First-principles data

formula	space group	method	remark	result	experimental value
InGaN<sub>2</sub>	P-4m2, #115	rev-vdW-DF2	doubtful: the gap is so narrow that the bands may be crossed or inverted	calculated bandgap energy 0.10 eV	In0.5Ga0.5N (alloy, wurtzite, P63mc): band gap 1.75 eV (film, 295 K, optical absorption)
HfMoSe4	P-3m1	PBE+D3(BJ)	-	a 3.456 Å; lattice parameter c 25.33 Å; density 7.480 g/cc; ⟨d<sub>NN</sub>⟩ 2.604 Å; smallest first-neighbour distance of molybdenum 2.564 Å; longest Mo bond length in the first coordination shell 2.568 Å	-
Sn<sub>3</sub>Si<sub>5</sub>	Amm2, #38	DFT-LDA	-	lowest optical phonon frequency at Γ (imaginary shown as negative) 27.96 cm⁻¹	-
PbGe<sub>2</sub>SiO<sub>8</sub>	P3, #143	SevenNet-l3i5 (machine-learned potential)	-	formation energy -1.59 eV/atom	-
GaNbO<sub>4</sub>	Cmmm, #65	GGA-PBE	-	hole effective mass (harmonic mean over directions) 1.853 m_e	-
B1 LiF	-	GGA-PBEsol	-	volume 8.0 Å^3/atom	volume 8.17 Å³/atom (diffraction)
zinc-blende SiGe	-	GGA-PBEsol	-	density 3.933 g/cc; ⟨d<sub>NN</sub>⟩ 2.399 Å; a 5.540 Å; ⟨d⟩ from the Si site to its 4 NNs 2.399 Å	-
Sc<sub>2</sub>GaAlO<sub>6</sub>	R3, #146	GGA-PBE	-	calculated bandgap energy 4.16 eV	-